Calculated properties

Calculations on K3F2Cl in P-3m1 with HSE06+BSE yield an exciton binding energy (lowest direct state) of 1.081 eV, an excitation energy of the lowest-lying bright excitonic state of 5.097 eV and a BSE refractive index at 589 nm of 1.582. Calculations on M'-YTaO4 in P2/c (+3% shear strain between [010] and [100]) with HSE06+BSE yield an exciton binding energy (lowest direct state) of 1.089 eV, an excitation energy of the lowest-lying bright excitonic state of 5.501 eV and a BSE refractive index at 589 nm of 2.183. With HSE06+BSE, we obtain for Y2H2ClI3 in P3m1 an exciton binding energy (lowest direct state) of 0.455 eV, an excitation energy of the lowest-lying bright excitonic state of 3.705 eV and a BSE refractive index at 589 nm of 2.501. With HSE06+BSE, we obtain for SrAlGaB2O7 in R3 an exciton binding energy (lowest direct state) of 1.355 eV, an excitation energy of the lowest-lying bright excitonic state of 4.781 eV and a BSE refractive index at 589 nm of 1.658. Calculations on Cl in P21/c with G0W0+BSE yield an exciton binding energy (lowest direct state) of 2.063 eV, an excitation energy of the lowest-lying bright excitonic state of 4.588 eV and a BSE refractive index at 589 nm of 1.917. Calculations on LiSiNO in Pmmn with G0W0+BSE yield an exciton binding energy (lowest direct state) of 0.660 eV and a BSE refractive index at 589 nm of 1.966. With G0W0+BSE, we obtain for CaNbVO6 in Cm an exciton binding energy (lowest direct state) of 1.206 eV, an excitation energy of the lowest-lying bright excitonic state of 3.549 eV and a BSE refractive index at 589 nm of 2.231. Calculations on GaAsO4 in C2221 with HSE06+BSE yield an exciton binding energy (lowest direct state) of 0.995 eV and a BSE refractive index at 589 nm of 1.772. Experimentally, unstrained CeO2 (Fm-3m) has a refractive index of 2.18 (at 550 nm). Calculations on ceria (CeO2) in Fm-3m (+3% shear strain between [001] and [110]) with HSE06+BSE (remark: doubtful) yield an exciton binding energy (lowest direct state) of 0.422 eV, an excitation energy of the lowest-lying bright excitonic state of 3.234 eV and a BSE refractive index at 589 nm of 2.724. Calculations on Cs3SO4F in P-43m with HSE06+BSE yield an exciton binding energy (lowest direct state) of 1.221 eV and a BSE refractive index at 589 nm of 1.630. With HSE06+BSE, we obtain for CsRbH2Se2 in Pm an exciton binding energy (lowest direct state) of 1.036 eV, an excitation energy of the lowest-lying bright excitonic state of 2.605 eV and a BSE refractive index at 589 nm of 2.036. Calculations on CaB2HfO6 in R-3c with HSE06+BSE yield an exciton binding energy (lowest direct state) of 1.125 eV, an excitation energy of the lowest-lying bright excitonic state of 5.880 eV and a BSE refractive index at 589 nm of 1.830. Calculations on monoclinic AlNbO4 in C2/m (+3% uniaxial strain along [010]) with HSE06+BSE yield an exciton binding energy (lowest direct state) of 1.108 eV, an excitation energy of the lowest-lying bright excitonic state of 4.340 eV and a BSE refractive index at 589 nm of 2.093. With HSE06+BSE, we obtain for RbTaO3 in R-3 an exciton binding energy (lowest direct state) of 1.383 eV, an excitation energy of the lowest-lying bright excitonic state of 4.738 eV and a BSE refractive index at 589 nm of 1.969. Calculations on K2AlF5 in P4/mmm with HSE06+BSE yield an exciton binding energy (lowest direct state) of 1.941 eV and a BSE refractive index at 589 nm of 1.415. Calculations on Na2SrSiO4 in I-42m with G0W0+BSE yield an exciton binding energy (lowest direct state) of 0.762 eV, an excitation energy of the lowest-lying bright excitonic state of 6.860 eV and a BSE refractive index at 589 nm of 1.681. In the lab, unstrained CaF2 (Fm-3m) shows an exciton binding energy of 1 eV (single crystal, from exciton peak to conduction band bottom, spectra accuracy about 0.6 eV, X-ray emission/quantum yield spectra) and a refractive index of 1.434 (at 589 nm). With G0W0+BSE, we obtain for fluorite CaF2 (-2.25% strain applied along the [111] axis) an exciton binding energy (lowest direct state) of 1.313 eV, an excitation energy of the lowest-lying bright excitonic state of 9.796 eV and a BSE refractive index at 589 nm of 1.523. Calculations on InNbO4 in P2/c (at 8 GPa) with HSE06+BSE yield an exciton binding energy (lowest direct state) of 0.538 eV, an excitation energy of the lowest-lying bright excitonic state of 4.622 eV and a BSE refractive index at 589 nm of 2.295. With HSE06+BSE, we obtain for CsBiF4 in P4/mmm an exciton binding energy (lowest direct state) of 0.906 eV, an excitation energy of the lowest-lying bright excitonic state of 5.012 eV and a BSE refractive index at 589 nm of 1.826. Calculations on BaAs2B2O7 in R32 with HSE06+BSE yield an exciton binding energy (lowest direct state) of 1.009 eV, an excitation energy of the lowest-lying bright excitonic state of 4.551 eV and a BSE refractive index at 589 nm of 1.939. With HSE06+BSE, we obtain for MgSnP2O8 in C2/m an exciton binding energy (lowest direct state) of 0.816 eV and a BSE refractive index at 589 nm of 1.746. With G0W0+BSE, we obtain for AsF3 in Cmcm an exciton binding energy (lowest direct state) of 1.211 eV, an excitation energy of the lowest-lying bright excitonic state of 6.190 eV and a BSE refractive index at 589 nm of 1.700. With HSE06+BSE, we obtain for BaSrScNbO6 in Cm an exciton binding energy (lowest direct state) of 0.560 eV and a BSE refractive index at 589 nm of 2.306. With HSE06+BSE, we obtain for NaLi2BN2 in I4/mmm an exciton binding energy (lowest direct state) of 0.829 eV and a BSE refractive index at 589 nm of 1.947. Calculations on Cs2BeO2 in I4/mmm with HSE06+BSE yield an exciton binding energy (lowest direct state) of 0.792 eV and a BSE refractive index at 589 nm of 1.818. With HSE06+BSE, we obtain for KB2NbO6 in R-3 an exciton binding energy (lowest direct state) of 1.314 eV, an excitation energy of the lowest-lying bright excitonic state of 3.524 eV and a BSE refractive index at 589 nm of 1.974. With HSE06+BSE, we obtain for CsYSnCl6 in P312 an exciton binding energy (lowest direct state) of 1.245 eV, an excitation energy of the lowest-lying bright excitonic state of 3.625 eV and a BSE refractive index at 589 nm of 1.974. In experiments on unstrained Al2TiO5 (Cmcm), the refractive index is 2.025 (at 589 nm, least principal value). With HSE06+BSE, we obtain for β-Al2TiO5 (+2% strain applied along the [001] axis) an exciton binding energy (lowest direct state) of 1.022 eV, an excitation energy of the lowest-lying bright excitonic state of 4.051 eV and a BSE refractive index at 589 nm of 2.050. Calculations on KLi2VO4 in I-42m (at 2.5 GPa) with HSE06+BSE yield an exciton binding energy (lowest direct state) of 2.467 eV, an excitation energy of the lowest-lying bright excitonic state of 3.570 eV and a BSE refractive index at 589 nm of 1.927. Calculations on AcScF6 in R-3m (P = 8 GPa) with HSE06+BSE yield an exciton binding energy (lowest direct state) of 2.119 eV, an excitation energy of the lowest-lying bright excitonic state of 7.240 eV and a BSE refractive index at 589 nm of 1.675. Calculations on CsRbCaI4 in I4mm with HSE06+BSE yield an exciton binding energy (lowest direct state) of 0.780 eV and a BSE refractive index at 589 nm of 2.004. Calculations on AlBN2 in Pmc21 with HSE06+BSE yield an exciton binding energy (lowest direct state) of 0.388 eV, an excitation energy of the lowest-lying bright excitonic state of 5.655 eV and a BSE refractive index at 589 nm of 2.213.